Task: estimate the evGW0@PBEsol result for LaOBr (P4/nmm).
Answer: calculated smallest direct gap 7.577 eV
Measurements on it find a band gap of 5.35 eV (powder, diffuse reflectance).

Task: estimate the PBEsol result for Ga3Al2P3Sb2 (R3m) (on the lattice of Ga3Al2P3As2).
Answer: D(E) averaged from about 0.2 eV below to about 0.2 eV above E_F 0.061 states/eV per atom